First-principles data

Compound	Space group	System	Theory	Remark	Result	measured
Ti2Mo3Si3	C2/c, monoclinic	Mn(Ti), site fraction 1/8	DFT-r2SCAN	-	lattice constant a 10.87 Å; lattice constant b 9.661 Å; lattice constant c 4.931 Å; mean distance from the doped site to its 15 nearest neighbours 2.879 Å; change in volume per atom -0.562 %	-
CaIrO3-type MgGeO3	-	(110) face, thickness t = 8.1 Å	DFT-HSE06	-	computed band gap 3.73 eV	bulk MgGeO3 (Pbca): optical gap 5.68 eV (polycrystal, 295 K, diffuse reflectance)
Hf2VS3Se3	Cm, monoclinic	2D form, 1-layer	rVV10	-	mean distance to the nearest neighbour 2.527 Å; height between the outermost atoms 3.283 Å; lattice constant a 3.613 Å; lattice constant b 18.86 Å	-
MgTi5N6	C2/m, monoclinic	-	SevenNet-0 (machine-learned potential)	-	shear modulus (Hill average) 136.6 GPa; Young's modulus (Hill average) 347.9 GPa; Poisson's ratio (Hill average) 0.274; longitudinal speed of sound in a polycrystal 9.400 km/s; transverse speed of sound in a polycrystal 5.249 km/s; elastic Debye temperature 815.6 K	-
Ti3NbN4	Pm-3m	Ta substituting for Nb, 1 in 4	DFT-HSE06	-	density of states within about 0.4 eV of the Fermi level 0.351 states/eV per atom	-
BaPtAl6	P4/mmm, tetragonal	Va(Ba)^{0}, supercell of 32 atoms	DFT-r2SCAN	-	mean outward shift of the defect site's first shell of neighbours -0.048 Å; largest shift of a host atom 0.136 Å	-
Ru2Pt5AgAl7	Cm	neutral Ru vacancy (site 1 of 2), 45-atom cell	DFT-r2SCAN	-	density of states within about 0.4 eV of the Fermi level 0.521 states/eV per atom	-
Ba3CaSe4	Cmmm	I substituting for Se (next to 5 Ba and 1 Ca), 1 in 16	DFT-HSE06	-	computed widest gap near the Fermi level 2.745 eV; computed gap between filled and empty levels 0.000 eV	-
Ba2BiTaO6	R-3	Sn substituting for Ta, 1 in 4	DFT (LDA)	doubtful	computed widest gap near the Fermi level 1.872 eV	Ba2BiTaO6 (R-3): band gap 3.2 eV (film, 40 nm, optical absorption)
Ir3Co4	R3m, rhombohedral	-	DFT-r2SCAN	doubtful	formation energy 0.06 eV/atom	-
TaNb2Mo2Si10	Fmmm, orthorhombic	-	vdW-DF3-opt1	-	density of states within about 0.4 eV of the Fermi level 0.287 states/eV per atom	-
TaPt	P4/mmm, tetragonal	-	optB86b-vdW	doubtful: it includes the strain energy of another functional's geometry	formation energy -0.65 eV/atom	-